Computed values

1. RuPt6Ag3 [P3m1]: optPBE-vdW (remark: doubtful: it includes the strain energy of another functional's geometry) energy of formation 0.0 eV per atom
2. Ga2ScB3N6 [P-62m]: M06 computed smallest direct gap 3.597 eV
3. Hf3Zr2C4N [R3m], lattice parameters set to Hf3V2C4N values: rMS-RPBEl density of states within about 0.2 eV of the Fermi level 0.150 states/eV per atom
4. intermetallic Tl3CdBi [P21/m]: OFR2 volume 28 Å³ per atom
5. HfZr2PdNi3Sb4 [Pm], lattice parameters set to HfZr2PdNi3As4 values: BEEF-vdW density of states within about 0.4 eV of the Fermi level 0.412 states/eV per atom
6. barium calcium sulfide Ba2CaS3 [P-3m1]: PBEsol+D3(BJ) energy of formation -2.5 eV per atom
7. Au2GeO3 [Cc]: DFT (r2SCAN) computed smallest direct gap 0.806 eV
8. HfGeO4 [P21/c]: HSEsol computed smallest direct gap 4.350 eV
9. Ag3PSe4 [P-43m]: MACE-MPA-0 (machine-learned potential) bulk modulus 42 GPa
10. HfFe3PtNi [Pmm2], at 2.5 GPa: PBEsol+DMFT largest lasting moment of a d shell in the paramagnet 2.151 μB, largest instantaneous moment of a d shell 2.543 μB
11. Sr3Fe3Si2SbO14 [P321], spins parallel: DFT (r2SCAN) (remark: doubtful: the cell isn't fully relaxed) largest spin moment on one atom 3.740 μB [measured: Sr3Fe3Si2SbO14 (P321): ordered moment 4.31 μB (for Fe, 1.8 K, neutron powder diffraction)]
12. strontium palladium telluride SrPdTe [I41md]: MS2 volume 27 Å³ per atom
13. ZrTaSi [P-62m]: SevenNet-l3i5 (machine-learned potential) energy of formation -0.7 eV per atom
14. chromium vanadium zinc nitride CrV2ZnN [P4/mmm], lattice parameters set to CrFe2ZnN values: DFT (PBEsol) net moment 0.0 μB per atom
15. intermetallic Pt2PbGa2 [P63/mmc], lattice parameters set to Pt2PbSi2 values: DFT (r2SCAN) mean distance to the nearest neighbour 2.567 Å, mean distance from the Ga site to its 4 nearest neighbours 2.526 Å
16. SnSi8C [R3m]: optB86b-vdW computed band gap 0.0 eV
17. strontium iron niobium oxide Sr2FeNbO6 [I4/m]: G0W0+BSE (remark: not the ground state) binding energy of the lowest direct exciton 0.507 eV, refractive index at 589 nm with excitons 2.342
18. intermetallic EuCu2Al [R-3m]: DFT (PBEsol) bulk modulus 62 GPa
19. barium bismuth oxide BaBiO3 [Pm-3m]: HSE12 bulk modulus 128 GPa [measured: BaBiO3 (C2/m): bulk modulus 157 GPa (high-pressure X-ray diffraction)]
20. Sc4PSe3 [I4/mmm], lattice parameters set to Sc4AsSe3 values: SevenNet-0 (machine-learned potential) bulk modulus 70 GPa
21. intermetallic IrCuAl2 [Cmme], under an applied pressure of 1.5 GPa: MN15-L density of states within about 0.2 eV of the Fermi level 0.074 states/eV per atom
22. Al4Co5 [I4/mmm], on the lattice of Fe4Co5: DFT (r2SCAN) (remark: doubtful) spin polarisation near the Fermi level -45.56 %
23. SiP2O7 [P63/m], -2% (0001) biaxial strain: MACE-MPA-0 (machine-learned potential) volume 12 Å³ per atom [measured: unstrained SiP2O7 (P21/c): volume 10.88 Å³/atom (diffraction)]
24. V2TiS4Se2 [P3m1], lattice parameters set to V2CrS4Se2 values: r2SCAN+rVV10 net moment 0.2 μB per atom